DFT results

1. Al$_{2}$IrMg$_{4}$Pt (space group P$\bar{6}$m2), under 6 GPa: mBEEF average DOS within approximately ±0.2 eV of the Fermi level 0.418 states/eV per atom
2. MoO$_{8}$Ta$_{2}$ (space group Cmm2): GLLB-SC harmonic mean of the directional hole effective masses 2.552 m₀
3. Cu$_{3}$Ti$_{2}$ (space group P4/nmm), +3.6% equibiaxial strain in (001): r²SCAN+D3(BJ) atomic volume 14 Å3/atom [measured: unstrained Cu3Ti2 (P4/nmm): volume 13.67 Å³/atom (diffraction)]
4. Pb$_{2}$TiZn (space group P4/mmm): WC average DOS within approximately ±0.2 eV of the Fermi level 0.661 states/eV per atom, Hill shear modulus 18.97 GPa, E$_{VRH}$ 52.33 GPa, elastic stiffness constant C$_{11}$ 106.9 GPa, elastic stiffness constant C$_{12}$ 39.49 GPa, elastic stiffness constant C$_{13}$ 61.55 GPa
5. molybdenum disulfide (MoS$_{2}$) (space group Pa$\bar{3}$), under 2 GPa: WC (remark: doubtful) spin polarisation in the vicinity of the Fermi level -0.18 %
6. Br$_{6}$C$_{6}$ (space group P2$_{1}$/c), +0.75% equibiaxial strain in (100): r²SCAN+D3(BJ) atomic volume 21 Å3/atom
7. Sc4Pd3Au (space group Pm): MACE-MPA-0 (machine-learned potential) frequency of the lowest Γ-point optical mode (negative values denote imaginary frequencies) 62.86 1/cm
8. Pt$_{3}$Ti$_{2}$W (space group P3m1): PBEsol+DMFT largest screened d-shell local moment in the paramagnetic phase 0.269 μ_B, instantaneous d-shell moment (maximum over sites) 1.647 μ_B, m*/m$_{band}$ 1.159
9. Hf$_{2}$NbO$_{8}$Ti (space group C222): SOGGA11 average DOS within approximately ±0.4 eV of the Fermi level 0.512 states/eV per atom, spin polarisation in the vicinity of the Fermi level 32.99 %, highest spin magnetic moment among all atomic sites 0.425 μ_B
10. FeNi$_{3}$Pt (space group Cmcm): SOGGA (remark: doubtful: it includes the strain energy of another functional's geometry) formation energy per atom -0.1 eV/atom
11. LaOSe$_{2}$Te (space group P4/nmm): MACE-MPA-0 (machine-learned potential) (remark: without LO-TO splitting) maximum zone-center phonon frequency (no LO-TO splitting) 414 1/cm
12. C$_{4}$H$_{10}$N$_{2}$O$_{4}$ (space group Pccn), +2% equibiaxial strain in (010): r²SCAN+D3(BJ)-ATM electron effective mass 2.86 m₀